Crystal  Space group  Theory  Mean atomic volume [Å3/atom]  lab value
WMoO4  P-1  r²SCAN+rVV10  11.0  -
TiTe  P63/mmc  r²SCAN+rVV10  22.7  volume = 20.34 Å³/atom (diffraction)
BiSiTe3  R-3  r²SCAN+rVV10  33.7  -
Pd4Cu5Ge  P-1  DFT-r2SCAN  13.2  -
Sc5VRu6  Cmmm  DFT-r2SCAN  15.7  -
Zn4Ta2O9  P-3c1  DFT-HSE06  11.0  -
NiGa14AlO24  P1  DFT-r2SCAN  10.4  -
Fe13Zn3  Pm-3m  DFT-r2SCAN  12.0  -
LaMnSi  P4/nmm  DFT-PBEsol  19.7  -
Sr2OTe  P4/nmm  r²SCAN+rVV10  26.8  -
Pt11GeS24  R-3  rev-vdW-DF2  18.5  -
Zr2Nb2C3  R-3m  DFT-r2SCAN  13.5  -
Nd5AgTe4  Immm  DFT-r2SCAN  31.6  -
ScGeTe3  P21/m  r²SCAN+rVV10  29.8  -
LiGeSbTe3  Imm2  r²SCAN+rVV10  27.4  -
BaCdCl4  I41/a  r²SCAN+rVV10  29.3  -
Sr3GdAl8  R3m  r²SCAN+rVV10  22.4  -
tellurite (tellurium dioxide)  -  r²SCAN+rVV10  15.2  volume = 15.36 Å³/atom (diffraction)
HfZr3O8  P-1  DFT-r2SCAN  11.7  -
NaTa3O8  Ibam  DFT-r2SCAN  11.0  volume = 11.05 Å³/atom (diffraction)
Sr9In3O2  P-3m1  DFT-r2SCAN  31.6  -
Y3C2  P-3m1  DFT-r2SCAN  21.3  -
LaZr15O32  P1  PBE0  12.0  -
Fe5Al6  Immm  DFT-r2SCAN  13.2  -